Formula, Space group, Case, observed, Method, Theoretical band gap [eV]
H4PF, P63mc, -, -, DFT-LDA, 5.04
AlN, P-6m2, -, "AlN (2H, P63mc): band gap 6.2 eV (300 K)", PBE0@PBE, 3.64
matlockite-type CaHBr, -, "atomically thin sheet, 3L", -, DFT-LDA, 3.74
TiZr2SiO8, C2/m, -, -, HSE06 hybrid DFT, 3.01
Ga3AsSb2(100), I-4m2, thickness t = 6.3 Å, -, r2SCAN meta-GGA, 0.21
Ga4Al2P3N3, C222, -, -, AM05, 1.00
AgCuAl(100), C2/m, thickness t = 6.6 Å, -, DFT (PBEsol), 0.00
GaBN2, P3m1, -, -, vdW-DF-cx, 3.51
thortveitite (Sc2Si2O7), C2/m, -, -, HSE03, 6.15
NbCo3, P63/mmc, -, -, r2SCAN meta-GGA, 0.00
Li2HfO3, C2/m, "(100) surface, 4.7 Å film", -, HSE06@PBE, 5.93
ordered Al0.8In0.2P0.6Sb0.4, Cm, -, -, HSE06 hybrid DFT, 1.65
ordered LaNiGa1.5Al0.5(100), Cmmm, thickness t = 8.5 Å, -, r2SCAN meta-GGA, 0.00
alpha-cristobalite SiO2, P41212, "(100) surface, 5.1 Å film", bulk SiO2 (P3121): band gap 8.6 eV (XPS valence edge plus core-level electron energy loss onset), optB86b-vdW, 5.55
TaNbN, P3m1, -, -, DFT (PBEsol), 0.00
rocksalt LiCl(110), Fm-3m, thickness t = 14.6 Å, bulk LiCl (Fm-3m): band gap 9.4 eV, GLLB-SC, 10.07
β-SiC(110), -, 7.8-Å-thick slab passivated with hydrogen, "bulk SiC (β (cubic, 3C), F-43m): band gap 2.3 eV", HSE06@PBE, 3.04
w-BN(11-20), -, thickness t = 3.8 Å, "bulk BN (phase not stated): band gap 6.4 eV (300 K, indirect)", non-SCC DFTB+LJ (tight binding), 3.69
Sn2Ge2Se3Te, Pm, -, -, HSE06 hybrid DFT, 0.79
HfSSe, Cm, -, -, HSE06@PBE, 1.46
B4N3P(11-20), P3m1, thickness t = 6.7 Å, -, DFT-LDA, 0.84
Y2AsPO8, I-4m2, -, -, DFT-LDA, 4.12
CsKTe3(110), Cmc21, thickness t = 6.9 Å, -, HSE06@PBE, 1.82
H2CdO2, P-3m1, "sheet, 2 layers", "H2CdO2 (P-3m1): band gap 4.45 eV (nanostructure, 40 nm, optical absorption)", HSE06@PBE, 3.58